Zn2SSe (R3m), (11-20) surface, 3.9 Å film by LDA => calculated Eg (direct) 2.711 eV
orthorhombic ordered In0.4Ga0.6As (Imm2), (100) slab, 8.4 Å thick by PBE => surface energy 0.49 J/m²
trigonal SnGe2SeTe2 (P3m1), Sn_{Ge}[0] (6-fold site), supercell of 24 atoms by HSE06 => calculated max. energy gap near EF 0.443 eV, calculated energy separation between the highest filled and lowest empty states 0.443 eV
hexagonal NbWS4 (P-6m2), Vac_{S}[0] (next to 3 W), supercell of 24 atoms by PBE+D3(BJ) => mean outward NN displacement Δr around the defect -0.035 Å, maximum host-atom displacement 0.040 Å
Sr4Hf3NbO12 (P-1) by PBEsol => volumetric mass density 7.313 g cm⁻³, mean distance to the closest neighbouring atom 2.142 Å, lattice constant a 5.727 Å, b-axis length 5.740 Å, unit-cell edge length c 8.088 Å, mean Hf–neighbor distance (6 nearest neighbors) 2.069 Å
MoSTe (Cm), sheet, 3 layers by LDA (remark: doubtful) => electron affinity (EA) 5.15 eV
monoclinic TiNbGe2Si2 (C2), (100) slab, 6.4 Å thick by PBEsol => work function 4.29 eV
β-thorium chloride, (110) slab, 14.9 Å thick by HSE03 => electron affinity (EA) 3.92 eV
B1 yttrium monoantimonide, (001) slab, 15.5 Å thick by revPBE => density of states within about 0.2 eV of the Fermi energy 0.118 states/eV per atom
Ti4MoN5 (C2/m), (100) surface, 4.3 Å film by PBEsol => density of states within about 0.2 eV of the Fermi energy 0.671 states/eV per atom
B2 ScRh (Pm-3m), (110) slab, 6.8 Å thick by SCAN => calculated band gap 0.00 eV [measured: bulk ScRh (CsCl type, Pm-3m): band gap 0 eV (a metal, no gap)]
monoclinic ordered Hf0.25Ti0.75N (C2/m), O_{i}[0], supercell of 32 atoms by r²SCAN => density of states within about 0.4 eV of the Fermi energy 0.358 states/eV per atom
orthorhombic lead zirconate titanate 50/50 (Amm2), (010) slab, 16.0 Å thick by revPBE => electron affinity (EA) 2.76 eV
orthorhombic Ni3Sn (Pmmn), (100) slab, 8.4 Å thick by PBE (remark: doubtful: it includes the strain energy of another functional's geometry) => surface energy 1.24 J/m²
HfTiTa2O8 (I4/mmm) by PBE (remark: doubtful) => density of states within about 0.4 eV of the Fermi energy 0.497 states/eV per atom, spin polarization near the Fermi level 83.12 %
Mo2S3Te (P3m1), neutral Li interstitial, 36-atom cell, from the pure elements by LDA (remark: doubtful: it includes the strain energy of another functional's geometry) => energy of formation -0.53 eV
tetragonal strontium molybdate(VI), Vac_{Sr}[0], supercell of 24 atoms by r²SCAN => total magnetic moment per cell 2 Bohr magnetons, maximum site-projected spin moment 0.440 Bohr magnetons
Mg3Bi (Pm-3m), (111) surface, 15.8 Å film by PBEsol (remark: doubtful) => density of states within about 0.2 eV of the Fermi energy 0.463 states/eV per atom
triclinic ordered BaSe0.25S1.75 (P1) by PBE0 => calculated band gap 3.09 eV
BaPtP (P213), As substituting for P, 1 in 16 by r²SCAN => substitution energy E_sub 0.24 eV
chalcopyrite copper thiogallate (I-42d), (110) slab, 9.5 Å thick by LDA (remark: doubtful: it includes the strain energy of another functional's geometry) => surface energy 0.75 J/m²
orthorhombic TaNb2V3N6 (Amm2) by PBEsol => calculated band gap 0.00 eV
tetragonal Zr2PtZn (P4mm), Al_{Zn}, Al doping level: 12.5% by PBE => density of states within about 0.4 eV of the Fermi energy 0.582 states/eV per atom
SrAl2Si2 (P-3m1), (11-20) surface, 6.3 Å film by PBE+D3 (remark: doubtful: it includes the strain energy of another functional's geometry) => surface energy 1.01 J/m²
antiferrodistortive strontium titanium trioxide by r²SCAN => atomic volume 12.0 Å3/atom [measured: volume 11.84 Å³/atom (diffraction)]
orthorhombic CdHg2Te3 (Imm2) by revPBE+D3(BJ) => atomic volume 34.7 Å3/atom
tetragonal KCu4S3 (P4/mmm), Br_{S} (8-fold site), 1-in-12 replacement by rSCAN (remark: doubtful: it includes the strain energy of another functional's geometry) => substitution energy E_sub -0.03 eV
hexagonal PbMg2S3O12 (P6_3/m), Vac_{Mg}[0], 36-atom supercell, referenced to the pure elements by PW91 (remark: doubtful: it includes the strain energy of another functional's geometry) => energy of formation 8.59 eV
orthorhombic PtSn4 (Ccce), (001) slab, 12.8 Å thick by PBEsol => density of states within about 0.2 eV of the Fermi energy 0.475 states/eV per atom
GaNbC2 (P63mc), (10-10) surface, 14.9 Å film by PBEsol => calculated band gap 0.28 eV
B1 hafnium(IV) carbide, O_{C}, 1-in-16 replacement by MACE-MPA-0 (machine-learned potential) => substitution energy E_sub -3.97 eV
body-centered cubic elemental lithium, La_{Li}, 1-in-54 replacement by PW91 => substitution energy E_sub 0.84 eV